compound & space group & case & method & remark & volume per atom [Å³/atom] & experiment \\
\hline
half-Heusler TiRhSb & F-43m & - & GGA-PBEsol & - & 18.6 & - \\
Fe & Fm-3m & - & GGA-PBEsol & doubtful & 9.9 & volume 11.58 Å³/atom (diffraction) \\
B1 SrTe & - & - & PET-OMAD-S (machine-learned potential) & - & 36.1 & - \\
CoRuAl2 & P4/mmm & 1:1 superlattice & DFT-LDA & - & 12.0 & - \\
CdTe & - & (001) biaxial strain, ε = +0.5% & PET-OMAD-S+D3(BJ) (machine-learned potential) & - & 33.0 & unstrained CdTe (F-43m): volume 34.01 Å³/atom (diffraction) \\
NbMo2 & I4/mmm & - & GGA-PBE & - & 16.5 & - \\
AgZnPS4 & I-4 & - & PET-OMat-S+D3(BJ) (machine-learned potential) & - & 21.5 & AgZnPS4 (Pna21): volume 20.59 Å³/atom (diffraction) \\
AuCu3-type ScIn3 & Pm-3m & - & GGA-PBEsol & - & 22.1 & volume 22.18 Å³/atom (diffraction) \\
hcp Mg & P63/mmc & - & GGA-PBEsol & - & 22.5 & volume 23.79 Å³/atom (diffraction) \\
NbIn3 & Fm-3m & - & GGA-PBEsol & - & 21.7 & - \\
γ-TiAl & P4/mmm & - & PET-OMat-S (machine-learned potential) & - & 16.2 & - \\
antiperovskite La3AlN & Pm-3m & - & r²SCAN & - & 26.5 & - \\
Ta2VNbC2 & P3m1 & - & GGA-PBEsol & - & 13.0 & - \\
NaInSe2 & R-3m & - & GGA-PBEsol & - & 23.7 & volume 23.79 Å³/atom (diffraction) \\
NiAs-type IrSn & - & (0001) biaxial strain, ε = -1.6% & GGA-PBEsol & - & 18.8 & unstrained IrSn (P63/mmc): volume 19.05 Å³/atom (diffraction) \\
hcp Os & - & - & DFT-LDA & - & 13.7 & volume 13.98 Å³/atom (diffraction) \\